{"compound": "NaO2", "space_group": "No. 14", "method": "DFT-r2SCAN", "maximum magnetic moment on an individual atom [μ_B]": 0.32, "magnetization [T]": 0.29}
{"compound": "NaMoS2", "space_group": "No. 15", "method": "DFT-r2SCAN", "maximum magnetic moment on an individual atom [μ_B]": 1.80, "magnetization [T]": 0.00, "energy advantage of parallel spin alignment over the best alternative arrangement [meV per magnetic atom]": -180}
{"compound": "LiFeF4", "space_group": "No. 18", "method": "r2SCAN+U", "maximum magnetic moment on an individual atom [μ_B]": 4.05, "magnetization [T]": 0.00, "energy advantage of parallel spin alignment over the best alternative arrangement [meV per magnetic atom]": -61}
{"compound": "MnCN2", "space_group": "No. 58", "method": "DFT-r2SCAN", "maximum magnetic moment on an individual atom [μ_B]": 4.23, "magnetization [T]": 0.00, "energy advantage of parallel spin alignment over the best alternative arrangement [meV per magnetic atom]": -70.9}
{"compound": "LiFeCrOsO6", "space_group": "No. 146", "method": "DFT-r2SCAN", "maximum magnetic moment on an individual atom [μ_B]": 3.67, "magnetization [T]": 0.11, "energy advantage of parallel spin alignment over the best alternative arrangement [meV per magnetic atom]": -10}
{"compound": "CoMnPN3", "space_group": "No. 4", "method": "r2SCAN+rVV10", "remark": "the magnetic order is undecided", "maximum magnetic moment on an individual atom [μ_B]": 3.75, "magnetization [T]": 0.37}
{"compound": "CsCoO2", "space_group": "No. 9", "method": "r2SCAN+U", "maximum magnetic moment on an individual atom [μ_B]": 2.71, "magnetization [T]": 0.00, "energy advantage of parallel spin alignment over the best alternative arrangement [meV per magnetic atom]": -281, "lab value": "CsCoO2 (Cmce): ordered moment = 2.628 μB (for Co, 300 K, neutron powder diffraction)"}
{"compound": "RbOsOF4", "space_group": "No. 83", "method": "DFT-r2SCAN", "maximum magnetic moment on an individual atom [μ_B]": 1.05, "magnetization [T]": 0.00, "energy advantage of parallel spin alignment over the best alternative arrangement [meV per magnetic atom]": -216}
{"compound": "Li3FeNbO5", "space_group": "No. 2", "method": "r2SCAN+U", "remark": "the magnetic order is undecided", "maximum magnetic moment on an individual atom [μ_B]": 3.39, "magnetization [T]": 0.00, "energy advantage of parallel spin alignment over the best alternative arrangement [meV per magnetic atom]": 0.0}
{"compound": "NiMn2F6", "space_group": "No. 15", "method": "r2SCAN+U", "maximum magnetic moment on an individual atom [μ_B]": 4.23, "magnetization [T]": 0.00, "energy advantage of parallel spin alignment over the best alternative arrangement [meV per magnetic atom]": -15.8}
{"compound": "NiRhH", "space_group": "No. 156", "method": "DFT-r2SCAN", "maximum magnetic moment on an individual atom [μ_B]": 0.71, "magnetization [T]": 0.50, "modulus of the electron spin polarization P(E_F) [%]": 52, "energy advantage of parallel spin alignment over the best alternative arrangement [meV per magnetic atom]": 24.2}
{"compound": "CsVH3", "space_group": "No. 123", "method": "r2SCAN+rVV10", "maximum magnetic moment on an individual atom [μ_B]": 1.09, "magnetization [T]": 0.00, "modulus of the electron spin polarization P(E_F) [%]": 0.0, "energy advantage of parallel spin alignment over the best alternative arrangement [meV per magnetic atom]": -123}
{"compound": "RuOF2", "space_group": "C2/c", "method": "DFT-r2SCAN", "maximum magnetic moment on an individual atom [μ_B]": 0.61, "magnetization [T]": 0.00, "energy advantage of parallel spin alignment over the best alternative arrangement [meV per magnetic atom]": -70}
{"compound": "KUWO6", "space_group": "No. 129", "method": "r2SCAN+U", "maximum magnetic moment on an individual atom [μ_B]": 0.86, "magnetization [T]": 0.00, "energy advantage of parallel spin alignment over the best alternative arrangement [meV per magnetic atom]": -1}
{"compound": "Li2Co3O5", "space_group": "No. 2", "method": "r2SCAN+U", "remark": "the magnetic order is undecided", "maximum magnetic moment on an individual atom [μ_B]": 0.92, "magnetization [T]": 0.14, "energy advantage of parallel spin alignment over the best alternative arrangement [meV per magnetic atom]": 0.0}
{"compound": "CrV2O7", "space_group": "No. 2", "method": "DFT-r2SCAN", "maximum magnetic moment on an individual atom [μ_B]": 1.59, "magnetization [T]": 0.00}
{"compound": "Cs2CoO3", "space_group": "No. 5", "method": "r2SCAN+U", "remark": "the magnetic order is undecided", "maximum magnetic moment on an individual atom [μ_B]": 1.98, "magnetization [T]": 0.24, "energy advantage of parallel spin alignment over the best alternative arrangement [meV per magnetic atom]": 0.0}
{"compound": "K3Ni2PdF9", "space_group": "P4/mmm", "method": "r2SCAN+U", "maximum magnetic moment on an individual atom [μ_B]": 1.72, "magnetization [T]": 0.00}
{"compound": "Rb2BeMnF6", "space_group": "Fm-3m", "method": "DFT-r2SCAN", "maximum magnetic moment on an individual atom [μ_B]": 4.29, "magnetization [T]": 0.00, "energy advantage of parallel spin alignment over the best alternative arrangement [meV per magnetic atom]": -1}
{"compound": "ZrVTe", "space_group": "P4/nmm", "method": "r2SCAN+rVV10", "maximum magnetic moment on an individual atom [μ_B]": 2.13, "magnetization [T]": 0.00, "modulus of the electron spin polarization P(E_F) [%]": 0.0, "energy advantage of parallel spin alignment over the best alternative arrangement [meV per magnetic atom]": -234}
{"compound": "CuMnSeI", "space_group": "No. 129", "method": "DFT-r2SCAN", "maximum magnetic moment on an individual atom [μ_B]": 4.07, "magnetization [T]": 0.00, "energy advantage of parallel spin alignment over the best alternative arrangement [meV per magnetic atom]": -428.6}
{"compound": "VNi2Ru", "space_group": "No. 123", "method": "DFT-r2SCAN", "maximum magnetic moment on an individual atom [μ_B]": 0.42, "magnetization [T]": 0.18, "modulus of the electron spin polarization P(E_F) [%]": 53}
{"compound": "Mn2MoN3", "space_group": "No. 63", "method": "DFT-PBE", "maximum magnetic moment on an individual atom [μ_B]": 2.74, "magnetization [T]": 0.00, "modulus of the electron spin polarization P(E_F) [%]": 0.0, "energy advantage of parallel spin alignment over the best alternative arrangement [meV per magnetic atom]": -34}
{"compound": "MgMn4Te5", "space_group": "No. 129", "method": "DFT-r2SCAN", "maximum magnetic moment on an individual atom [μ_B]": 4.18, "magnetization [T]": 0.00, "energy advantage of parallel spin alignment over the best alternative arrangement [meV per magnetic atom]": -370}